Computed values

## monoclinic CrTaO4 (chromium(III) tantalate) (space group P2/m)
r2SCAN+U results
remark: the magnetic order is undecided
maximum magnetic moment on an individual atom: 2.48 Bohr magnetons
saturation magnetization: 0.30 T
magnetic energy difference ΔE = E_other − EFM (lowest-energy other order): -1 meV per magnetic atom

## Y3CN (space group Imm2)
r2SCAN results
bulk modulus B0: 98 GPa

## wurtz-stannite Li2CdSnS4, no spin
r2SCAN+rVV10 results
average volume per atom: 22.4 Å^3/atom
measured: Li2CdSnS4 (Pmn21): volume = 22.48 Å³/atom (296 K, diffraction)

## Rb2Zn2P2Cl (space group I4/mmm)
PBEsol results
modulus of rigidity (G): 19 GPa
Young's modulus: 48 GPa

## Li2Si (space group Pnma), (100) surface
r2SCAN results
surface formation energy: 0.32 J/m²

## hexagonal NaC6 (space group P6/mmm)
r2SCAN results
ρph(300 K) along the best-conducting direction (r2SCAN): 6.27 μΩ·cm
ρ_max/ρ_min over crystal directions in r2SCAN: 18.71
phonon-limited resistivity at 77 K from the Ziman formula (r2SCAN): 0.45 μΩ·cm
r2SCAN phonon-limited TCR at 300 K: 0.573 % per K
Drude momentum relaxation time at T = 300 K calculated with r²SCAN: 17.8 fs
r2SCAN plasma frequency: 5.48 eV

## tetragonal Hf2ZnSi2As2 (space group P-4m2)
PBEsol results
ΔHf: -0.64 eV atom⁻¹

## monoclinic Co3Mn5O16 (space group Cm)
r2SCAN+U results
net spin moment: 0.08 μB/atom